DFT results

At the GGA-PBEsol level, triclinic Ga₃AlPAs₂Sb (P1) (remark: doubtful) shows a mean electron effective mass of 0.07 electron masses.

According to DFT-LDA, hexagonal Au₆TiY₂ (P6/mmm) has a net magnetic moment of 0.00 μB per atom.

According to r2SCAN meta-GGA, tetragonal NbTa₃Zr₂N₂ (P4mm) (-1.6% (001) biaxial strain) has a density of states within about 0.2 eV of the Fermi level of 0.615 states/eV per atom, an energy relative to the unstrained cell of 8.058 meV/atom and a mean in-plane stress, positive in tension of -5.419 GPa.

At the GGA-PBEsol level, monoclinic CdBaGeS₄ (P2₁/m) shows a hole mass (harmonic mean over directions) of 0.766 m_e and a median energy of the optical transitions of 5.591 eV.

At the GGA-PBEsol level, monoclinic ScLaNa₂Te₄ (P2/m) shows a lowest optical phonon at the zone centre (negative if imaginary) of 45.19 cm⁻¹.

According to GGA-PBEsol, orthorhombic Cu₅Co₉ (Amm2) (+1.2% (001) biaxial strain) has a density of states within about 0.4 eV of the Fermi level of 0.976 states/eV per atom, a spin polarisation near the Fermi level of -62.46 %, a largest spin moment on one atom of 1.595 μB and a mean in-plane stress, positive in tension of 4.231 GPa.

According to GGA-PBEsol, Sc5AsO4 (Immm) has a formation energy of -2.50 eV per atom.

According to PBEsol+DMFT, MnNiF6 (R-3) has a largest lasting moment of a d shell in the paramagnet of 2.959 μB and a largest instantaneous moment of a d shell of 3.080 μB.

In the lab, ZnTe (F-43m) shows a band gap of 2.39 eV (2 K). At the r2SCAN+D3(BJ) level, hexagonal zinc telluride (ZnTe) (P6₃mc) (initial symmetry P63mc, configuration 1) shows a computed band gap of 1.80 eV.

At the HSE12s level, CaZrO3 (R-3c) (on the lattice of SrZrO3) shows a computed band gap of 5.60 eV.

According to rev-vdW-DF2, CuSnBi (I4mm) has a formation energy of 0.12 eV per atom.

At the WC level, rhombohedral Pd₃Rh₂ (R3̄m) ([11̄00] axis strained uniaxially by -0.8%) shows a computed band gap of 0.00 eV.